Simulation summary

In2GaPSb2 [Imm2], +1.8% shear strain between [100] and [001]; DFT (PBE) (remark: without LO-TO splitting); highest phonon wavenumber at q = 0 (without LO–TO splitting): 289 cm-1
BiSbSeTe<sub>2</sub>, 2D sheet, under an in-plane biaxial strain of +0.5%; DFT (PBEsol) (remark: without LO-TO splitting); highest phonon wavenumber at q = 0 (without LO–TO splitting): 177 cm-1
MgSe<sub>2</sub>Zn [P6<sub>3</sub>mc, no. 186]; MACE-MPA-0+D3(BJ) (machine-learned potential) (remark: without LO-TO splitting); highest phonon wavenumber at q = 0 (without LO–TO splitting): 328 cm-1
GeNa<sub>2</sub>O<sub>3</sub> [Cmc2<sub>1</sub>, no. 36]; DFT (PBEsol) (remark: without LO-TO splitting); highest phonon wavenumber at q = 0 (without LO–TO splitting): 774 cm-1
CNTi<sub>2</sub> [P4/mmm, no. 123], uniaxially strained by -1.6% along [100]; DFT (PBE) (remark: without LO-TO splitting); highest phonon wavenumber at q = 0 (without LO–TO splitting): 591 cm-1
I-AuBr, +2% (110) biaxial strain, out-of-plane dimension fixed; PBE+D3(BJ) (remark: without LO-TO splitting); highest phonon wavenumber at q = 0 (without LO–TO splitting): 231 cm-1
SSeZn<sub>2</sub> [P-4m2, no. 115], -1.6% (001) biaxial strain; DFT (PBEsol) (remark: without LO-TO splitting); highest phonon wavenumber at q = 0 (without LO–TO splitting): 294 cm-1
HfSe<sub>2</sub> [P4<sub>2</sub>/nmc, no. 137]; DFT (PBEsol) (remark: without LO-TO splitting); highest phonon wavenumber at q = 0 (without LO–TO splitting): 233 cm-1
Cs<sub>2</sub>I<sub>6</sub>Sn double perovskite, uniaxially strained by +1% along [001]; DFT (r2SCAN) (remark: without LO-TO splitting); highest phonon wavenumber at q = 0 (without LO–TO splitting): 159 cm-1
AlAs, -1% (001) biaxial strain; WC (remark: without LO-TO splitting); highest phonon wavenumber at q = 0 (without LO–TO splitting): 360 cm-1 [experiment: unstrained AlAs (zinc blende, F-43m): highest zone-centre phonon 363 cm⁻¹ (Raman)]
AlC<sub>2</sub>W<sub>3</sub> [P6<sub>3</sub>/mmc, no. 194]; PET-MAD-S 1.6 (machine-learned potential) (remark: without LO-TO splitting); highest phonon wavenumber at q = 0 (without LO–TO splitting): 672 cm-1
CdTe, uniaxially strained by +1% along [001]; PET-OMAD-S (machine-learned potential) (remark: without LO-TO splitting); highest phonon wavenumber at q = 0 (without LO–TO splitting): 144 cm-1 [experiment: unstrained CdTe (F-43m): highest zone-centre phonon 141 cm⁻¹ (Raman scattering)]
SeTeZn<sub>2</sub> [P3m1, no. 156]; PW91 (remark: without LO-TO splitting); highest phonon wavenumber at q = 0 (without LO–TO splitting): 211 cm-1
Ge<sub>3</sub>Ni<sub>2</sub>Pt<sub>4</sub> [Amm2, no. 38]; PET-OMat-S (machine-learned potential) (remark: without LO-TO splitting); highest phonon wavenumber at q = 0 (without LO–TO splitting): 270 cm-1
Mo<sub>2</sub>S<sub>3</sub>Se [P3m1, no. 156]; PET-OMAD-S+D3(BJ) (machine-learned potential) (remark: without LO-TO splitting); highest phonon wavenumber at q = 0 (without LO–TO splitting): 460 cm-1
Ag<sub>5</sub>Cl<sub>2</sub>PS<sub>4</sub> [Amm2, no. 38], +0.8% (010) biaxial strain; DFT (PBE) (remark: without LO-TO splitting); highest phonon wavenumber at q = 0 (without LO–TO splitting): 482 cm-1
delafossite CuInO<sub>2</sub> [R-3m, no. 166], +1.5% (0001) biaxial strain; DFT (r2SCAN) (remark: without LO-TO splitting); highest phonon wavenumber at q = 0 (without LO–TO splitting): 666 cm-1 [experiment: unstrained CuInO2 (3-layer polytype, R-3m): highest zone-centre phonon 678 cm⁻¹ (powder, Raman)]
hcp Ir [P6<sub>3</sub>/mmc, no. 194], at 15 GPa; DFT (r2SCAN) (remark: without LO-TO splitting); highest phonon wavenumber at q = 0 (without LO–TO splitting): 221 cm-1
Zn<sub>3</sub>Zr [Pm-3m, no. 221]; DFT (PBE) (remark: without LO-TO splitting); highest phonon wavenumber at q = 0 (without LO–TO splitting): 211 cm-1
Al<sub>2</sub>AsP [P-4m2, no. 115], [100]–[001] shear strain: +3%; DFT (PBE) (remark: without LO-TO splitting); highest phonon wavenumber at q = 0 (without LO–TO splitting): 406 cm-1
CdO<sub>8</sub>Rh<sub>4</sub>Zn [F-43m, no. 216]; MACE-MPA-0 (machine-learned potential) (remark: without LO-TO splitting); highest phonon wavenumber at q = 0 (without LO–TO splitting): 584 cm-1
r-BN [R3m]; rev-vdW-DF2 (remark: without LO-TO splitting); highest phonon wavenumber at q = 0 (without LO–TO splitting): 1344 cm-1 [experiment: highest zone-centre phonon 1366 cm⁻¹ (rhombohedral, ABC stacking, powder, Raman spectroscopy)]
Co<sub>4</sub>MgNiO<sub>8</sub> [F-43m, no. 216]; PET-OMat-S (machine-learned potential) (remark: without LO-TO splitting); highest phonon wavenumber at q = 0 (without LO–TO splitting): 699 cm-1
Ge3Si5 [Cmm2], at 6 GPa; CHGNet 0.3.0 (machine-learned potential) (remark: without LO-TO splitting); highest phonon wavenumber at q = 0 (without LO–TO splitting): 440 cm-1